At the SCAN level, ordered Ga0.2Al0.8P0.2As0.8 (space group R3m) shows a volume per atom of 22 Å3/atom. When WRh3 (P63/mmc) is measured, the volume is 14.00 Å³/atom (diffraction). At the mBEEF level, the W-Rh compound WRh3 (space group I4/mmm) shows a volume per atom of 14 Å3/atom. According to r2SCAN+SOC, Cs2CrBr6 (space group Fm-3m) has a mean density of states in a window of roughly ±0.2 eV centred on EF of 1.425 states/eV per atom, a highest spin moment of any atom of 2.916 μB and a maximum magnitude of the site-projected orbital moment of 0.035 μB. At the HSE level, CmPt2 (space group Fd-3m) (-0.5% uniaxial strain along [111]) shows a calculated band gap of 0.0 eV. At the MACE-MPA-0 (machine-learned potential) level, WTiSn2Se8 (space group C2/m) (+0.5% biaxial strain in the (001) plane) shows an E(ε) − E(0) of 0.222 meV/atom and a direction-averaged in-plane stress σip (positive for tension) of 0.272 GPa. At the GGA-PBEsol level, the Ni-Cu compound Ni3Cu5 (space group P4mm) shows a mean density of states in a window of roughly ±0.2 eV centred on EF of 0.933 states/eV per atom. At the PBEsol+U+SOC level, La5P4S (space group Immm) shows a mean density of states in a window of roughly ±0.2 eV centred on EF of 0.231 states/eV per atom. At the MACE-MPA-0 (machine-learned potential) level, CdIn2GeSb4 (space group I-42m) shows a shear modulus (VRH average) of 16.09 GPa, an isotropic Young's modulus in the Voigt–Reuss–Hill (VRH) scheme of 42.85 GPa, an elastic stiffness coefficient c11 of 57.74 GPa, an elastic stiffness coefficient c12 of 37.17 GPa, an elastic stiffness coefficient c13 of 35.31 GPa and an elastic stiffness coefficient c33 of 51.36 GPa. At the BEEF-vdW level, the Sr-Ru-Ag-Zn compound Sr2RuAgZn6 (space group C2/m) (remark: doubtful: it includes the strain energy of another functional's geometry) shows a formation energy of -0.1 eV atom⁻¹. At the TASK level, C5H7Cl2N5 (space group Pnma) shows an electron band mass of 2.64 m_e. At the GGA-PBEsol level, gamma-MoC (space group P-6m2) ((0001) in-plane biaxial strain of +0.75%) shows a volume per atom of 10 Å3/atom. At the PET-OMat-S+D3(BJ) (machine-learned potential) level, ScBi2SeS3Cl (space group Cm) ((001) in-plane biaxial strain of -0.75%) (remark: doubtful: it relaxed to a cell whose proportions differ from the given one's by over 8%) shows an E(ε) − E(0) of 1.242 meV/atom and a direction-averaged in-plane stress σip (positive for tension) of -1.029 GPa.